Calculated properties

Crystal & Space group & System & Theory & Remark & Result & experiment \\
\hline
Na4NpO5 & I4/m & F substituting for O (6-fold site), 1 in 15 & DD-RSH-CAM & doubtful & theoretical widest band gap in the vicinity of the Fermi level 3.696 eV & - \\
HfV2MoO6 & R3 & Ti substituting for V (site 1 of 2), 1 in 8 & r²SCAN-L & doubtful & theoretical widest band gap in the vicinity of the Fermi level 0.484 eV; theoretical E$_{gap}$ (HOMO-LUMO) 0.000 eV & - \\
monoclinic BaCO3 & P21/m & Ge substituting for C, 1 in 8 & evGW0@PBEsol & - & theoretical widest band gap in the vicinity of the Fermi level 5.970 eV; theoretical E$_{gap}$ (HOMO-LUMO) 5.970 eV & - \\
Hf$_2$TiN$_2$O$_3$ & No. 38 & neutral hafnium on the titanium site, 48-atom cell & HSE06 hybrid DFT & - & theoretical widest band gap in the vicinity of the Fermi level 3.379 eV; theoretical E$_{gap}$ (HOMO-LUMO) 3.379 eV & - \\
HgZn3S4 & Pm & neutral S-on-Hg antisite (site 2 of 2), 32-atom cell & r²SCAN0 & - & theoretical widest band gap in the vicinity of the Fermi level 2.163 eV; theoretical E$_{gap}$ (HOMO-LUMO) 2.163 eV & - \\
Ba$_2$LuBiO$_6$ & No. 225 & - & DFT (PBEsol) & - & theoretical widest band gap in the vicinity of the Fermi level 1.814 eV; theoretical E$_{gap}$ (HOMO-LUMO) 1.814 eV & - \\
RbSbO$_2$ & No. 15 & - & BEEF-vdW & - & theoretical widest band gap in the vicinity of the Fermi level 2.431 eV; theoretical E$_{gap}$ (HOMO-LUMO) 2.431 eV & - \\
ScIn$_4$GaN$_6$ & No. 143 & - & evGW0@PBEsol & - & theoretical widest band gap in the vicinity of the Fermi level 1.249 eV; theoretical E$_{gap}$ (HOMO-LUMO) 1.249 eV & - \\
AgVF6 & R-3 & neutral F vacancy, 32-atom cell & r²SCAN+D3(BJ)-ATM & - & theoretical widest band gap in the vicinity of the Fermi level 0.725 eV; theoretical E$_{gap}$ (HOMO-LUMO) 0.082 eV & - \\
Fr$_2$PdF$_4$ & No. 123 & - & DFT (PBEsol) & - & theoretical widest band gap in the vicinity of the Fermi level 1.992 eV; theoretical E$_{gap}$ (HOMO-LUMO) 1.992 eV & - \\
MgTe & No. 216 & - & optPBE-vdW & - & theoretical widest band gap in the vicinity of the Fermi level 2.480 eV; theoretical E$_{gap}$ (HOMO-LUMO) 2.480 eV & band gap 3.5 eV (quoted in the Experimental column of Table 1) \\
In$_2$Ga$_2$P$_3$As & No. 6 & - & vdW-DF-C09 & - & theoretical widest band gap in the vicinity of the Fermi level 0.441 eV; theoretical E$_{gap}$ (HOMO-LUMO) 0.441 eV & - \\